Q: What does HSE06 give for B2Te5 (space group I4/m)?
A: The calculated minimum direct band gap is 1.474 eV.

Q: What does PBE give for delafossite copper aluminum dioxide (space group R3̄m) (remark: without LO-TO splitting)?
A: The top zone-centre optical mode is 731 cm^-1.
Experimentally, CuAlO2 (R-3m) has a highest zone-centre phonon of 773 cm⁻¹ (delafossite 3R, powder, 300 K, Raman spectroscopy).

Q: What does AM05 give for FeRu intermetallic (space group P4/nmm)?
A: The total magnetic moment per atom is 1.06 μB/atom.

Task: estimate the LDA result for thallium gallium ditelluride (TlGaTe₂) (space group I4/mcm).
Answer: atomic volume 28.2 Å³ per atom
When it is measured, the volume is 30.48 Å³/atom (diffraction).

Q: What does LDA give for cubic CsO₄Cl (uniaxially strained by +1% along [110])?
A: The electron effective mass m* is 0.58 m_e.

Q: What does PBEsol give for the titanium niobium vanadium selenide Ti₂NbVSe₈ (space group Pmmm)?
A: The total magnetic moment per atom is 0.10 μB/atom.

Task: estimate the PBEsol result for manganese aluminium boride MAB phase.
Answer: total magnetic moment per atom 0.13 μB/atom

Task: estimate the HSE06@PBE result for 10H-carborundum (space group P3m1).
Answer: calculated band gap 2.97 eV
Measurements on SiC (α, P63mc) find a band gap of 3.03 eV (0 K).